When RbCaCoBr5 (space group C2/c) is calculated with HSE06 hybrid DFT, the calculated E_g^dir is 4.41 eV.

We ran HSE06 hybrid DFT on Ni₅O₈ (space group R-3m) and found that its calculated E_g^dir is 2.26 eV.

When CuMgBr4 (space group C2/m) is calculated with HSE06 hybrid DFT, the calculated E_g^dir is 1.63 eV.

We ran r2SCAN meta-GGA on CeClO₄P (space group C2/m) and found that its calculated E_g^dir is 1.20 eV.

We ran HSE06 hybrid DFT on SrLaPS (space group R3m) and found that its calculated E_g^dir is 1.76 eV and its calculated band-gap energy (incl. SOC) is 1.48 eV.

When Ce₂F₄Te (space group R-3m) is calculated with r2SCAN+U, the calculated E_g^dir is 1.46 eV and the calculated band-gap energy (incl. SOC) is 1.18 eV.

When PdSe₂Ti (space group C2/m) is calculated with HSE06 hybrid DFT, the calculated E_g^dir is 1.19 eV and the calculated band-gap energy (incl. SOC) is 1.12 eV.

When Se₄Ta₄Te₄Zn (space group F-43m) is calculated with HSE06 hybrid DFT, the calculated E_g^dir is 1.04 eV, the calculated band-gap energy (incl. SOC) is 0.52 eV and the calculated E_g^dir (with SOC) is 0.92 eV.

When LiVOF4 (space group P21/c) is calculated with HSE06 hybrid DFT, the calculated E_g^dir is 5.33 eV and the calculated band-gap energy (incl. SOC) is 5.31 eV.

When α-BiB3O6 (space group C2) is calculated with HSE06 hybrid DFT, the calculated E_g^dir is 5.85 eV, the calculated band-gap energy (incl. SOC) is 4.86 eV and the calculated E_g^dir (with SOC) is 5.14 eV. Measurements on BiB3O6 (C2) find a band gap of 4.55 eV (single crystal).

When As₂ClO₄Y (space group P42₁2) is calculated with HSE06 hybrid DFT, the calculated E_g^dir is 4.35 eV and the calculated band-gap energy (incl. SOC) is 4.29 eV.

We ran r2SCAN+rVV10 on AgRb₂Sb (space group Cmcm) and found that its calculated E_g^dir is 1.51 eV and its calculated band-gap energy (incl. SOC) is 1.46 eV.

We ran HSE06 hybrid DFT on ScTaV2O6 (space group R3) and found that its calculated E_g^dir is 2.65 eV and its calculated band-gap energy (incl. SOC) is 2.34 eV.

When EuN₈OSi₆ (space group Imm2) is calculated with HSE06 hybrid DFT, the calculated E_g^dir is 3.70 eV.

When C15H22O2 (space group P21) is calculated with HSE06 hybrid DFT, the calculated E_g^dir is 4.30 eV and the calculated band-gap energy (incl. SOC) is 4.25 eV.

When Cr₂Cs₂N₂O₁₅U (space group P-1) is calculated with HSE06 hybrid DFT, the calculated E_g^dir is 3.96 eV, the calculated band-gap energy (incl. SOC) is 3.93 eV and the calculated E_g^dir (with SOC) is 3.93 eV.